| Formula | Space group | experiment | Functional | Result |
|---|---|---|---|---|
| Co10Ag14Ge3 | P-3 | - | a learned potential, on a structure that the potential relaxed and DFT didn't | equilibrium volume V$_{0}$ from ML force field relaxation only (no DFT relaxation) 14.47 Å³ per atom; MLFF formation energy E$_{form}$ of the MLFF-optimised structure without DFT re-optimisation 0.063 eV/atom; energy relative to competing phases from a machine-learning potential, on a geometry optimized with the potential but not with DFT 121 meV per atom |
| Zr7C4N2S2 | P-3m1 | - | r2SCAN | calculated band gap E$_{g}$ 0.00 eV |
| Bi$_{3}$Sn$_{2}$Ti$_{6}$Hf$_{3}$K | C2/m | - | a learned potential, on slabs that it relaxed and DFT didn't | average surface energy of the equilibrium crystal shape from slabs relaxed with a machine-learned potential rather than DFT 0.44 J/m²; fractional contribution of the dominant facet family to the Wulff surface area, using MLFF-relaxed rather than DFT-relaxed slabs 77 %; Wulff shape flatness (MLIP-relaxed slabs, no DFT relaxation) 5.84; elongation of the Wulff construction from slabs optimized with a machine learning interatomic potential but not with DFT 1.04; equilibrium morphology sphericity (slabs optimised by ML potential, not by DFT) 0.56 |
| Pt$_{8}$Ti$_{8}$Si$_{7}$Sb | F$\bar{4}$3m | - | r2SCAN | average volume per atom 17.2 Å³ per atom |
| gallium orthophosphate | P2/c | GaPO4 (P3121): band gap 7.1 eV | HSE06 | calculated band gap E$_{g}$ 6.60 eV |
| W3MoC4 | P-6m2 | - | PBEsol | calculated density 14.08 g cm⁻³; energy relative to competing phases 1 meV per atom; electronic DOS g(E$_{F}$) 0.17 per eV per atom |
| MgLi$_{5}$NaTe$_{4}$ | Cmcm | - | r²SCAN+rVV10 | net magnetic moment μ 0.00 Bohr magnetons per atom |
| Zr$_{7}$C$_{3}$O$_{6}$ | P$\bar{3}$1m | - | r2SCAN | net magnetic moment μ 0.00 Bohr magnetons per atom |